Zr2TaS6 (P-3m1, trigonal), lattice parameters set to TaZr2Se6 values | HSE06+D3(BJ) | DOS within ~0.2 eV of E_F 0.246 states/eV per atom
Sc3Au2Zn (P4/mmm) | HSE06 | DOS within ~0.2 eV of E_F 0.521 states/eV per atom | G_H 47.14 GPa | modulus of elasticity (Hill average) 121.9 GPa | c11 143.1 GPa | c12 78.57 GPa | c13 78.79 GPa
Co4RhNb (F-43m, cubic) | PET-OMat-S (machine-learned potential) (remark: without LO-TO splitting) | top zone-centre optical mode 357 cm-1
ZnCdMg2S4 (R3m, rhombohedral) | PBEsol (remark: without LO-TO splitting) | top zone-centre optical mode 369 cm-1
CsRbNa2Ti2O6 (Amm2) | MACE-MPA-0 (machine-learned potential) (remark: doubtful: the cell and its end members may not have kept one structure) | alloy formation enthalpy from the Cmcm parent compounds CsNaTiO3 and RbNaTiO3 3.045 meV atom⁻¹
tetragonal WCaO4, uniaxial strain ε = -1% along [001] | HSE06 | mean atomic volume 13.1 Å^3/atom; vs experimental value: unstrained WCaO4 (I41/a): volume = 13.04 Å³/atom (298 K, diffraction)
In5As2Sb3 (I-4m2) | PBEsol | lowest zone-centre optic mode frequency (negative when imaginary) 33.02 cm-1 | average lattice thermal conductivity at 300 K 8.200 W/(m·K) | κ_lat ⊥ c at 300 K 9.152 W/(m·K) | average lattice thermal conductivity of the isotopically pure crystal at 300 K 8.225 W/(m·K)
Co5Al4Si (P4/mmm) | SevenNet-0 (machine-learned potential) (remark: without LO-TO splitting) | top zone-centre optical mode 366 cm-1
Zn3CdS3Se (R3m, rhombohedral) | r2SCAN | D_calc 4.618 g/cm^3 | avg. NN distance r_NN 2.375 Å | lattice parameter a 3.932 Å | cell parameter along the c axis 38.97 Å | mean bond length between the Cd site and its 4 nearest neighbours 2.504 Å
Zn2ZrY (P4/mmm, tetragonal) | r2SCAN | mean atomic volume 20.3 Å^3/atom
α-KrF2 (I4/mmm) | r2SCAN+D3(BJ) (remark: without LO-TO splitting) | top zone-centre optical mode 501 cm-1
Sc3As2S (Immm, orthorhombic), biaxial ε_∥ = -2%, (100) plane | LDA | mean atomic volume 18.0 Å^3/atom
GaZnCa (P63/mmc, hexagonal) | PET-OMAD-S (machine-learned potential) | c44 34.85 GPa | ν (Hill average) 0.174 | polycrystalline longitudinal sound velocity 4.541 km/s | polycrystalline transverse sound velocity 2.852 km/s | Debye characteristic temperature from elastic data 342.3 K
SrBa3 (Fm-3m, cubic) | MS2 | formation energy per atom 0.01 eV/atom
Ga2In3As4Sb (R3m, rhombohedral), biaxial ε_∥ = +2%, (0001) plane | HSE06 | mean atomic volume 28.3 Å^3/atom
SnWS2Te2 (C2, monoclinic) | HSE06 | calculated band-gap energy 1.79 eV